Calculated properties

Experiment gives RuSb2 (Pnnm) a band gap of 0.3 eV (powder, 300 K, thermal activation of conductivity). Within PBE, marcasite-type RuSb2 (Pnnm) (remark: doubtful: so small a gap may close between the k-points) is found to have a calculated bandgap energy of 0.1 eV.
Within PBEsol, MgBa2Cl4I2 (I4/mmm) (2 GPa) is found to have a mean atomic volume of 34 A^3/atom.